chalcopyrite AgGaSe2 (space group I-42d) by GGA-PBEsol -> lattice parameter a 5.919 angstrom, lattice constant c 11.093 angstrom; vs expt.: a = 5.992, c = 10.886 Å (chalcopyrite)
Cs2SO4 (space group Pnma) by PBE+D3 -> lattice parameter a 8.297 angstrom, cell length b 6.283 angstrom, lattice constant c 11.015 angstrom; vs expt.: a = 8.218, b = 6.244, c = 10.916 Å (diffraction, on the paper's own axes)
CsCl-type CsI (space group Pm-3m) by vdW-DF-cx -> lattice parameter a 4.516 angstrom; vs expt.: a = 4.57 Å (CsCl type, 298 K)
Gd5Si3 (space group P6_3/mcm) by r2SCAN0 -> lattice parameter a 8.625 angstrom, lattice constant c 6.388 angstrom; vs expt.: a = 8.51 Å
Be4Si2O7(OH)2 (space group Cmc21) by PBE+D3 -> lattice parameter a 8.699 angstrom, cell length b 15.146 angstrom, lattice constant c 4.569 angstrom; vs expt.: a = 8.713, b = 15.268, c = 4.568 Å (diffraction, on the paper's own axes)
Cd3Cs2Te4 (space group Ibam) by GGA-PBEsol -> lattice parameter a 6.699 angstrom, cell length b 13.112 angstrom, lattice constant c 15.293 angstrom; vs expt.: a = 6.667, b = 13.01, c = 15.39 Å (diffraction, on the paper's own axes)
spinel V2CuS4 by r2SCAN+D3 -> lattice parameter a 9.798 angstrom; vs expt.: a = 9.808 Å (spinel)
Hg3AsS4Cl (space group P6_3mc) by GGA-PBE -> lattice parameter a 7.560 angstrom, lattice constant c 9.982 angstrom; vs expt.: a = 7.451, c = 9.003 Å (hexagonal)
Ti2Yb2O7 (space group Fd-3m) by DFT-LDA -> lattice parameter a 9.896 angstrom; vs expt.: a = 10.03 Å (cubic pyrochlore, 300 K, powder X-ray diffraction)
rutile NiF2 by AM05 -> lattice parameter a 4.654 angstrom, lattice constant c 3.045 angstrom; vs expt.: a = 4.651, c = 3.084 Å (tetragonal)
Ga2Y (space group P6/mmm) by GGA-PBEsol -> lattice parameter a 4.166 angstrom, lattice constant c 4.028 angstrom; vs expt.: a = 4.217, c = 4.111 Å (diffraction)
hexagonal YSi2 by r2SCAN+D3 -> lattice parameter a 4.045 angstrom, lattice constant c 3.970 angstrom; vs expt.: a = 3.83, c = 4.14 Å (diffraction)
Cr5B3 (space group I4/mcm) by revTPSS -> lattice parameter a 5.395 angstrom, lattice constant c 9.861 angstrom; vs expt.: a = 5.473 Å (tetragonal)
α-Sn by B3LYP -> lattice parameter a 6.673 angstrom; vs expt.: a = 6.46 Å (gray tin, diamond, 298 K)
monoclinic WO3 (space group P2_1/c) by r²SCAN -> lattice parameter a 7.353 angstrom, cell length b 7.530 angstrom, lattice constant c 10.601 angstrom, β 133.18 °; vs expt.: a = 7.297, b = 7.528, c = 7.68 Å (monoclinic, powder, P21/n setting, XRD Rietveld refinement, on the paper's own axes)
ZrSnS3 (space group Pnma) by GGA-PBE -> lattice parameter a 9.583 angstrom, cell length b 3.751 angstrom, lattice constant c 14.179 angstrom; vs expt.: a = 9.188, b = 3.717, c = 13.839 Å (diffraction, on the paper's own axes)
brunogeierite (Fe2GeO4) by vdW-DF2 -> lattice parameter a 8.626 angstrom; vs expt.: a = 8.411 Å (spinel, normal spinel)
perovskite MnNaF3 by r²SCAN -> lattice parameter a 5.737 angstrom, cell length b 7.936 angstrom, lattice constant c 5.493 angstrom; vs expt.: a = 5.747, b = 8.004, c = 5.548 Å (diffraction, on the paper's own axes)
tetragonal CsO2 (space group I4/mmm) by rVV10 -> lattice parameter a 4.346 angstrom, lattice constant c 7.225 angstrom; vs expt.: a = 4.459, c = 7.332 Å (290 K, time-of-flight neutron powder diffraction)
Cu3Mg(OH)6Cl2 (space group P-3m1) by r²SCAN -> lattice parameter a 6.215 angstrom, lattice constant c 5.768 angstrom; vs expt.: a = 6.273, c = 5.747 Å (293 K, diffraction)
Na2SiO3 (space group Cmc21) by r2SCANh -> lattice parameter a 10.492 angstrom, cell length b 6.051 angstrom, lattice constant c 4.782 angstrom; vs expt.: a = 10.43, b = 6.02, c = 4.81 Å (diffraction, on the paper's own axes)
B20 AlPt by BEEF-vdW -> lattice parameter a 4.930 angstrom; vs expt.: a = 4.855 Å (B20)
Ba3Bi2TeO9 (space group P-3c1) by PBE0 -> lattice parameter a 6.197 angstrom, lattice constant c 14.820 angstrom; vs expt.: a = 6.183, c = 14.864 Å (diffraction)
Li2B4O7 (space group I4_1cd) by optB88-vdW -> lattice parameter a 9.475 angstrom, lattice constant c 10.366 angstrom; vs expt.: a = 9.475, c = 10.283 Å (single crystal)
cubic perovskite TiCaO3 by revTPSS -> lattice parameter a 3.865 angstrom; vs expt.: a = 3.85 Å (cubic perovskite, pseudocubic)
phenacite-type WLi2O4 by HSEsol -> lattice parameter a 14.259 angstrom, lattice constant c 9.505 angstrom; vs expt.: a = 14.361, c = 9.602 Å (diffraction)
In4(P2S6)3 (space group P21/c) by DFT-LDA -> lattice parameter a 6.661 angstrom, cell length b 10.378 angstrom, lattice constant c 17.941 angstrom, β 107.47 °
type-I clathrate K4Si23 by HSEsol -> lattice parameter a 10.227 angstrom; vs expt.: a = 10.275 Å (clathrate I)
Mn2Ta (space group P6_3/mmc) by r2SCAN+D3 -> lattice parameter a 4.935 angstrom, lattice constant c 7.946 angstrom; vs expt.: a = 4.86, c = 7.94 Å (MgZn2 type (C14))
scheelite HfGeO4 by GGA-PBE -> lattice parameter a 4.900 angstrom, lattice constant c 10.639 angstrom; vs expt.: a = 4.862 Å (scheelite, X-ray diffraction)
orthorhombic CaCl2 (space group Pnnm) by vdW-DF3-opt2 -> lattice parameter a 6.144 angstrom, cell length b 6.451 angstrom, lattice constant c 4.112 angstrom; vs expt.: a = 6.261, b = 6.429, c = 4.167 Å (298 K, X-ray powder diffraction, on the paper's own axes)
wolframite NbInO4 by B3LYP -> lattice parameter a 4.874 angstrom, cell length b 5.859 angstrom, lattice constant c 5.195 angstrom, β 91.06 °; vs expt.: a = 4.843, b = 5.771, c = 5.149 Å (powder X-ray diffraction at ambient conditions, on the paper's own axes)